DFT results

Q: What does DFT-r2SCAN give for the (100) surface of Ti8Zn [I4/mmm] (8.6 Å film)?
A: The work function is 3.39 eV.

Task: estimate the vdW-DF2 result for a neutral native W interstitial in trigonal ordered WS0.5Se1.5 [P3m1, No. 156] (48-atom cell, from the pure elements) (remark: doubtful: it includes the strain energy of another functional's geometry).
Answer: defect formation enthalpy ΔH_f 6.01 eV

Q: What does DFT-PBEsol give for a neutral Ti vacancy (next to 4 Co, 6 Ti and 4 Zn) in Ti4CoZn3 [P4/mmm] (32-atom cell)?
A: The average DOS within approximately ±0.4 eV of the Fermi level is 0.941 states/eV per atom.

Q: What does DFT-HSE06 give for the tetragonal CaPd2GeSi(100) surface [I4mm, No. 107] (8.4 Å film)?
A: The computed energy band gap is 0.00 eV.

Q: What does DFT-r2SCAN give for La5PSb4 [I4/mmm]?
A: The atomic volume is 33.9 A^3/atom.

Task: estimate the optB86b-vdW+U result for neutral Mn on the Cl site in monoclinic MnN4H8Cl2 [C2/m, No. 12] (30-atom cell).
Answer: net spin magnetisation per cell 14 μB and largest single-site spin moment (m_max) 4.618 μB

Q: What does DFT-HSE06 give for a (100) film of ScNiC2 (about 8 Å thick)?
A: The work function is 3.66 eV.

Q: What does PET-OMAD-S (machine-learned potential) give for an Ir-for-Ge substitution in monoclinic Cu2GeTe3 [Cm, No. 8] (1 in 5)?
A: The substitution energy is 1.10 eV.

Q: What does AK13 give for a Pb-for-Nb substitution in rhombohedral KNbO3 (1 in 7)?
A: The net spin magnetisation per cell is 1.001 μB and the largest single-site spin moment (m_max) is 0.094 μB.

Task: estimate the DFT-HSE06 result for a neutral Hf vacancy in HfPd2In [P4/mmm] (32-atom cell).
Answer: average DOS within approximately ±0.4 eV of the Fermi level 0.407 states/eV per atom

Task: estimate the DFT-HSE06 result for orthorhombic GaBNP [Pmc21, No. 26].
Answer: computed largest gap near E_F 1.348 eV and computed highest occupied to lowest unoccupied eigenvalue gap 1.348 eV

Q: What does DFT-r2SCAN give for a neutral Ni vacancy in tetragonal TiCo2Ni [P4/mmm, No. 123] (32-atom cell) (remark: doubtful)?
A: The average nearest-neighbor outward relaxation at the defect site is -0.020 Å and the largest atomic shift in the host crystal is 0.048 Å.

Task: estimate the DFT-PBEsol result for the (001) surface of UTcC2 [Pnma] (5.5 Å film).
Answer: work function 4.79 eV

Q: What does WC give for Cu2ZnSiS3Te [Cm]?
A: The hole effective mass (harmonic mean over directions) is 0.720 m_0.

Q: What does DFT-PBEsol give for orthorhombic LaPdZn2Si [Imm2, No. 44]?
A: The atomic volume is 18.3 A^3/atom.

Q: What does SG4 give for MgLaCuGa2 [I-4m2]?
A: The average DOS within approximately ±0.2 eV of the Fermi level is 0.475 states/eV per atom.

Q: What does EV93 give for triclinic Au2Al2STe3 [P1, No. 1]?
A: The computed energy band gap is 1.64 eV.

Task: estimate the r2SCAN+D3(BJ) result for rhombohedral ordered InTe0.5S0.5 [R3m, No. 160].
Answer: hole effective mass (harmonic mean over directions) 0.287 m_0

Q: What does DFT-PBEsol give for orthorhombic MnGaB [Cmmm, No. 65]?
A: The bulk modulus is 183 GPa.

Task: estimate the PET-OMat-S (machine-learned potential) result for tetragonal V4Cr5 [I4/mmm, No. 139].
Answer: C44 35.55 GPa, isotropic Poisson ratio (VRH) 0.372, polycrystalline longitudinal sound velocity 6.401 km s⁻¹, polycrystalline shear wave velocity 2.889 km s⁻¹ and Debye temperature (elastic) 420.3 K

Q: What does SOGGA give for O substituting for N (next to 6 Ta) in Ta2Nb2CN3 [P-3m1] (16.7% O)?
A: The average DOS within approximately ±0.4 eV of the Fermi level is 0.380 states/eV per atom.

Task: estimate the DFT-HSE06 result for orthorhombic In2Ga6As2Bi5Sb [Fmm2, No. 42].
Answer: computed energy band gap 0.00 eV

Q: What does DFT-PBEsol give for the (010) surface of CuSnBiTe3 [P21/m] (4.2 Å film)?
A: The computed E_g (direct) is 0.912 eV.

Q: What does HISS give for monoclinic Sc3InHf2N6 [Pm, No. 6]?
A: The average DOS within approximately ±0.4 eV of the Fermi level is 0.150 states/eV per atom.

Q: What does DFT-HSE06 give for a neutral La vacancy in rhombohedral SrLaAsS [R3m, No. 160] (28-atom cell, from the pure elements) (remark: doubtful: it includes the strain energy of another functional's geometry)?
A: The defect formation enthalpy ΔH_f is 7.29 eV.

Q: What does MACE-MPA-0 (machine-learned potential) give for neutral Sc on the Cu site in orthorhombic Sc3NiCu2 [Cmmm, No. 65] (24-atom cell, from the pure elements)?
A: The defect formation enthalpy ΔH_f is 1.49 eV.

Q: What does DFT-r2SCAN give for a neutral Ti vacancy in triclinic TiTaNb3 [P-1, No. 2] (30-atom cell)?
A: The average nearest-neighbor outward relaxation at the defect site is -0.010 Å and the largest atomic shift in the host crystal is 0.161 Å.

Task: estimate the DFT-r2SCAN result for a Se-for-W substitution (5-fold site) in α-La2W2O9 (1 in 4).
Answer: substitution energy 6.69 eV

Task: estimate the M06-SX result for Cs2SnBr4I2 [I4/mmm].
Answer: computed energy band gap 2.19 eV
In the lab, Cs2SnBr4I2 (alloy, Fm-3m) shows an optical gap of 1.63 eV (film, UV-vis-NIR absorption edge).

Task: estimate the GFN1-xTB (tight binding) result for Al substituting for W in 2H-WS2 [P63/mmc] (12.5% Al) (remark: doubtful: it relaxed to a cell whose proportions differ from the given one's by over 8%).
Answer: computed largest gap near E_F 0.656 eV and computed highest occupied to lowest unoccupied eigenvalue gap 0.000 eV
In experiments on undoped WS2 (P63/mmc), the band gap is 1.4 eV (indirect, bulk).

Task: estimate the DFT-PBEsol result for orthorhombic As2Se5 [Fdd2, No. 43].
Answer: a-axis length 11.75 Å, unit-cell edge length b 29.69 Å and length of lattice vector c 5.896 Å

Task: estimate the HSE12 result for the orthorhombic ordered Mg0.5Zn0.5O(100) surface [Pmma, No. 51] (19.1 Å film).
Answer: VBM depth below vacuum 6.36 eV